DFT results

K4SiSe2S2 (110) surface in P21212, orthorhombic by r2SCAN+rVV10 -> specific surface energy 0.3 J m⁻²
TbNiIrAs2 (103) surface in P4/nmm, tetragonal, no spin by r²SCAN -> specific surface energy 1.0 J m⁻²
SnSiO3 in P21/c, monoclinic by HSE -> calculated minimum direct band gap 4.02 eV, calculated E_gap with SO coupling 3.54 eV, ρ 4.02 g/cm³, signed distance to the hull of all other phases (positive above) 55 meV per atom
Y3Al in Pm-3m by r²SCAN -> shear modulus μ 32 GPa, Young's modulus 80 GPa
Ni3P in Pnma, (011) surface, no spin by r2SCAN+rVV10 -> work function φ 4.9 eV
Ta8InTe in P4/nmm, tetragonal by r2SCAN+rVV10 -> mean atomic volume 20 Å3/atom
hafnium triselenide (HfSe3) in P21/m, monoclinic by r2SCAN+rVV10 -> net magnetization 0.0 μ_B/atom
HfPd (010) surface in Cmcm, orthorhombic by r²SCAN -> work function φ 4.1 eV
W2FeB2 (010) surface in Immm, orthorhombic by r²SCAN -> specific surface energy 3.4 J m⁻²
Mg2Be8C5 in I4/mmm, tetragonal by r²SCAN -> calculated electronic band gap 1.5 eV
CuNbF8 in Cmmm, orthorhombic by r2SCAN+rVV10 -> net magnetization 0.2 μ_B/atom
LiFe5O8 in P4332 by r2SCAN+U -> shear modulus μ 75 GPa, Young's modulus 196 GPa
Na2HgSiO4 in Pc by HSE -> calculated electronic band gap 3.1 eV
AgIrO2 in R-3m, rhombohedral by r²SCAN -> shear modulus μ 34 GPa, Young's modulus 97 GPa
MnFe2Ge3 in Cmmm by r²SCAN -> enthalpy of formation 0.0 eV per atom
Ca3Hf2O7 (110) surface in Cmc21, orthorhombic by r²SCAN -> specific surface energy 1.2 J m⁻²
Nb2Mo2O11 in P-1, triclinic, point defect Li_i by r²SCAN -> V(host + one Li atom) − V(host) 1.8 Å³, Li-induced change in net cell magnetic moment (one atom added) 0.95 μ_B
Ba4Te3 in R-3m, rhombohedral by r²SCAN -> ρ 4.47 g/cm³, signed distance to the hull of all other phases (positive above) 38 meV per atom, cohesive energy Ec 3.92 eV per atom, electronic DOS g(EF) 0.25 per eV per atom
rhombohedral lanthanum gallate in R-3c, rhombohedral, ion: O, by: vacancy, directions: 3 by a search for hops corrected in HSE06 (with a learned potential, which alone relaxed some or all structures) -> O vacancy migration barrier for 3D diffusion (HSE06) 0.27 eV
Au2Nb4N3 (0001) surface in R-3m, rhombohedral, slab: large by RPBE -> H adsorption energy (RPBE) 0.26 eV, RPBE adsorption energy of OH 0.90 eV, RPBE-calculated ΔE_ads(H) − ΔE_ads(OH) -0.64 eV
ordered NaGa0.5Al0.5Se2 (110) surface in I-42m, tetragonal by r²SCAN (remark: may be polar) -> specific surface energy 0.9 J m⁻²
YCo4B4 in P42/nmc, (103) surface by r²SCAN -> specific surface energy 2.3 J m⁻²
Mg11V10O21 in C2/m, neutral Mg vacancy by r²SCAN -> change in total cell magnetization due to one vacancy 0.26 μ_B
BaSr2BiBr3 in P4/mmm by HSE -> net magnetization 0.0 μ_B/atom
CaTiN2 in Cmc21, orthorhombic by r²SCAN -> shear modulus μ 56 GPa, Young's modulus 145 GPa
BaLaPd4Si4 in P4/mmm, (001) surface, another cut by r²SCAN -> specific surface energy 0.9 J m⁻²
pyrite-type zinc diselenide in Pa-3, cubic by HSE -> calculated electronic band gap 1.7 eV
Cr3SnC6SbTe2 in P3m1, trigonal by r²SCAN -> bulk modulus K 51 GPa
SrBiO3 in R-3, rhombohedral by r²SCAN -> mean atomic volume 16 Å3/atom; vs experiment: SrBiO3 (P21/c): volume = 15.38 Å³/atom (diffraction)
magnesium sulfide (MgS) in P63/mmc, hexagonal by HSE -> calculated electronic band gap 4.1 eV
La3Bi5O8I4Cl4 in Cmm2 by HSE -> calculated electronic band gap 3.1 eV
Ti3CN in P3112, trigonal by r²SCAN -> shear modulus μ 132 GPa, Young's modulus 325 GPa